First-principles data

According to PBE, CrMnO3 (R-3) has a computed E$_{g}$ of 0.00 eV. According to PBEsol, Pt$_{3}$FeCo$_{4}$ (I4/mmm) ((001)-plane biaxial strain: +3%, cell clamped out of plane) has a computed E$_{g}$ of 0.00 eV. According to WC, a sheet of MnBi2S4 (+1% biaxial strain in its plane) has a largest single-site spin moment (m$_{max}$) of 4.242 Bohr magnetons. At the PBEsol level, ordered In$_{0.5}$Al$_{0.5}$N (P3m1) ((0001) biaxial strain, ε = +4.5%) shows a computed E$_{g}$ of 0.78 eV. Experimentally, In0.5Al0.5N (alloy, wurtzite, P63mc) has an optical gap of 2.56 eV (film, sputtered on sapphire, degenerate n-type 10^20-10^21 cm-3, Burstein-Moss shifted). At the PBE0@PBE level, molybdite (MoO$_{3}$) (+5.4% shear deformation between [010] and [100]) shows a computed E$_{g}$ of 4.03 eV. In experiments on unstrained MoO3 (Pnma), the band gap is 2.9 eV (crystalline). According to PW91, SnAuMgAg (F$\bar{4}$3m) has a formation energy of -0.21 eV/atom. According to PBE, a free-standing 2D crystal of ordered Sn$_{0.5}$Ge$_{0.5}$Se has an electron effective mass of 0.17 m0. According to RPBE, GeZr$_{2}$O$_{6}$ (C2) has an electron effective mass of 0.82 m0. According to PBE, PtIrGeSi (Pm) ((001) biaxial strain, ε = -3%) has a longest Si bond length in the first coordination shell of 2.841 Å and an out-of-plane strain normal to (001) of 3.186 %. According to PBEsol, ordered CdS$_{0.5}$Se$_{0.5}$ (P3m1) (+1% [0001] uniaxial strain) has a minimum optical phonon frequency ω$_{min}$ at the Γ point (imaginary modes negative) of 37.64 1/cm. According to PBE, V2CrCo3Ga2 (Pn-3m) has a formation energy of -0.26 eV/atom. At the PBEsol level, Si3C2Ge (P3m1) (at 1.5 GPa) shows a density of electronic states g(E) within roughly 0.4 eV on either side of the Fermi level of 0.185 states/eV per atom. At the PBE level, NiFe$_{3}$B$_{4}$ (Cm) shows a formation energy of -0.34 eV/atom. According to PBE, ordered CsBr$_{0.5}$I$_{0.5}$ (P4/mmm) ((001)-plane biaxial strain: -1.5%, cell clamped out of plane) has a static dielectric constant ε$_{0}$ of 8.8. At the r2SCAN level, Ge$_{5}$C$_{7}$ (Cm) (under an applied pressure of 2 GPa) shows an atomic volume of 12.0 Å³ per atom. At the PBEsol level, AlNi$_{2}$Ru (Fm$\bar{3}$m) (cell parameters taken from MnNi$_{2}$Al) shows a computed E$_{g}$ of 0.00 eV. At the r2SCAN level, Ru$_{3}$Ta (Pm$\bar{3}$m) (+0.5% [110] uniaxial strain) shows a density of 13.77 g cm⁻³ and a longest Ru bond length in the first coordination shell of 2.755 Å. According to LDA, Zr$_{3}$Si$_{5}$C$_{8}$ (P$\bar{4}$) ((100) biaxial strain, ε = +1%) has a strain energy of 1.580 meV atom⁻¹ and an avg. in-plane stress (+ = tension) of 2.232 GPa. At the PBEsol level, Ti$_{3}$CN$_{2}$ (Immm) ((010) biaxial strain, ε = -1.2%) shows a computed E$_{g}$ of 0.00 eV. At the PBEsol level, NiCoFe$_{14}$ (Cmmm) shows a magnetization M of 2.19 μB per atom. At the r2SCAN level, GaIn$_{2}$ScO$_{6}$ (R3) shows a formation energy of -2.36 eV/atom. According to r2SCAN, rock-salt TiC (Fm-3m) has a density of electronic states g(E) within roughly 0.2 eV on either side of the Fermi level of 0.129 states/eV per atom, a modulus of rigidity (Hill average) of 192.2 GPa, a polycrystalline Young's modulus (Hill) of 464.0 GPa, an elastic constant C$_{11}$ of 536.1 GPa, an elastic constant C$_{12}$ of 128.3 GPa and an elastic constant C$_{44}$ of 184.7 GPa. As measured, it has a shear modulus of 188.51 GPa, a Young's modulus of 460 GPa (cubic), a C11 of 515 GPa, a C12 of 113 GPa (cubic, single crystal, 298 K) and a C44 of 175 GPa. According to PBEsol, Ga$_{8}$Ru$_{4}$Gd (I4/mmm) ((001) biaxial strain, ε = -1.5%) has a density of electronic states g(E) within roughly 0.4 eV on either side of the Fermi level of 0.641 states/eV per atom, a spin polarization near E$_{F}$ of -0.55 %, a largest single-site spin moment (m$_{max}$) of 6.784 Bohr magnetons, a strain energy of 5.541 meV atom⁻¹ and an avg. in-plane stress (+ = tension) of -3.983 GPa. According to PBE, Zn6GaAl3O12 (Cm) (+2% uniaxial strain along [001]) has a longest Al bond length in the first coordination shell of 2.103 Å and a mean transverse strain ε$_{trans}$ of -0.725 %.